GGA-PBEsol run on Na (Im-3m), -1.5% biaxial strain in the (111) plane (remark: doubtful: the k-mesh, or the interpolation on it, may be too coarse) finished: volume = 35.7 Å³ per atom [experiment: unstrained Na (Im-3m): volume 37.98 Å³/atom (78 K, diffraction)]
DD-PBE0 run on NaGaIn2Br6 (R-3) finished: computed smallest direct gap = 3.336 eV